DFT results

Compound & Space group & Case & observed & Method & Remark & Result \\
\hline
trigonal Pb$_3$Ge$_5$ & P3m1 & - & - & GGA-PBEsol & - & density 7.324 g/cm³; mean distance to the nearest neighbour 2.602 Å; lattice constant a 3.883 Å; lattice constant c 17.10 Å; mean distance from the Pb site to its 4 nearest neighbours 3.186 Å \\
hexagonal WMoS$_4$ & P-6m2 & +0.5% strain applied along the [0001] axis & - & r2SCAN+D3(BJ) & - & energy relative to the unstrained cell 0.017 meV/atom; uniaxial stress, positive in tension 0.263 GPa \\
cubic Na & Im-3m & - & volume = 39.49 Å³/atom (293 K, diffraction) & r2SCAN meta-GGA & - & volume 37.7 Å³ per atom \\
NbS$_2$ & - & two-dimensional structure & - & AM05 & - & lowest optical phonon at the zone centre (negative if imaginary) 215.6 cm⁻¹ \\
trigonal WZrSe$_3$Te & P3m1 & - & - & rev-vdW-DF2 & - & formation energy -0.72 eV per atom \\
tetragonal InScN$_2$ & I-42d & - & - & PET-MAD-S 1.6 (machine-learned potential) & - & elastic Debye temperature 415.4 K \\
tetragonal ScVHg & I4mm & - & - & GGA-PBEsol & not the ground state & lattice constant a 2.981 Å; lattice constant c 12.32 Å; density 8.994 g/cm³; mean distance to the nearest neighbour 2.871 Å \\
trigonal In$_2$AlAs$_2$Sb & P3m1 & - & - & PET-MAD-S 1.6 (machine-learned potential) & - & bulk modulus 54 GPa \\
hexagonal Au$_4$InGe & P-6m2 & - & - & GGA-PBEsol & doubtful: it includes the strain energy of another functional's geometry & formation energy 0.00 eV per atom \\
4H-SiC & - & (0001) in-plane biaxial strain of +1% & unstrained SiC (51-layer polytype, R3m): volume = 10.34 Å³/atom (diffraction) & GGA-PBE & - & volume 10.7 Å³ per atom \\
CaCu5-type LaNi$_5$ & - & (0001) in-plane biaxial strain of -0.8% & - & GGA-PBE & - & magnetic moment 0.22 μB per atom \\
trigonal CoZn$_4$O$_5$ & P3m1 & - & - & GGA-PBEsol & - & formation energy -1.21 eV per atom \\
orthorhombic Ge$_2$InGa$_3$S$_8$ & C222 & - & - & SevenNet-0 (machine-learned potential) & without LO-TO splitting & highest zone-center phonon 326 cm⁻¹ \\
NaLiNb2O6 & R3 & +2% uniaxial strain along [0001], other dimensions held & - & PET-OMAD-S+D3(BJ) (machine-learned potential) & - & energy relative to the unstrained cell 2.889 meV/atom; uniaxial stress, positive in tension 4.027 GPa \\
rhombohedral Pb$_7$S$_4$Se$_3$ & R-3m & +1.5% strain applied along the [0001] axis & - & GGA-PBE & - & calculated band gap 0.36 eV \\
monoclinic CoPtPd$_2$Si$_4$ & Pm & - & - & GGA-PBEsol & - & volume 13.8 Å³ per atom \\
cubic TiSiO$_4$ & F-43m & - & - & GGA-PBEsol & - & bulk modulus 116 GPa \\
Mo2W3N5 & P-6m2 & - & - & GGA-PBE & - & density of states within about 0.2 eV of the Fermi level 0.581 states/eV per atom \\
orthorhombic Cu$_3$AsS$_4$ & Pmn2$_1$ & (001) in-plane biaxial strain of +0.75% & unstrained Cu3AsS4 (Pmn21): volume = 18.27 Å³/atom (diffraction) & PET-MAD-S 1.6 (machine-learned potential) & - & volume 18.3 Å³ per atom \\
Mg₄SSeTe₂ & Amm2, #38 & - & - & PBE0@PBE & - & calculated band gap 3.30 eV \\
GeSiO4 & P63 & on the lattice of SnSiO4 & - & GGA-PBE & doubtful & calculated smallest direct gap 3.341 eV \\
monoclinic Pt$_4$SiPb$_3$ & Pm & - & - & PET-MAD-S 1.6 (machine-learned potential) & doubtful: it relaxed to a cell whose proportions differ from the given one's by over 8% & bulk modulus 74 GPa \\
Hf2Mo2CN3 & R-3m & - & - & r2SCAN meta-GGA & - & density of states within about 0.2 eV of the Fermi level 0.436 states/eV per atom \\
ordered Ba₀.₅Sr₀.₅HfO₃ & P4/mmm, #123 & +1.6% equibiaxial strain in (110) & - & MS2 & doubtful & hole mass (harmonic mean over directions) 1.221 m_e \\
trigonal WMoSe$_2$Te$_2$ & P3m1 & - & - & optB88-vdW & - & hole mass (harmonic mean over directions) 0.937 m_e \\
Al4As3Sb & R3m & - & - & HSEsol & - & calculated smallest direct gap 1.497 eV \\
orthorhombic MnFe$_3$ & Pmm2 & (010) in-plane biaxial strain of +1.6% & - & PET-OMat-S (machine-learned potential) & - & energy relative to the unstrained cell 7.170 meV/atom; mean in-plane stress, positive in tension 5.962 GPa \\
orthorhombic Zn$_2$CdS$_3$ & Cmc2$_1$ & - & - & PBEsol+D3(BJ) & doubtful: it includes the strain energy of another functional's geometry & formation energy -0.80 eV per atom \\
tetragonal BaCaTi$_2$O$_6$ & P4/mmm & +2.25% shear, axes [110] and [001] & - & GGA-PBEsol & - & mean distance to the nearest neighbour 2.084 Å; shortest distance from O to its first shell of neighbours 1.893 Å; longest distance from O to its first shell of neighbours 2.017 Å \\
Cu2CoMn3O8 & P2/c & - & - & PBE+U & - & lattice constant a 5.959 Å; lattice constant b 6.016 Å; lattice constant c 10.28 Å; β of the conventional cell 125.2 ° \\
monoclinic Ni$_4$SiGe$_3$ & Pm & (001) in-plane biaxial strain of -2% & - & r2SCAN meta-GGA & - & lattice constant a 5.178 Å; lattice constant b 3.332 Å; lattice constant c 5.891 Å; density 7.856 g/cm³; mean distance to the nearest neighbour 2.300 Å; shortest distance from Ni to its first shell of neighbours 2.250 Å \\
trigonal Ti$_2$CN & P-3m1 & - & - & GGA-PBE & - & formation energy -1.35 eV per atom \\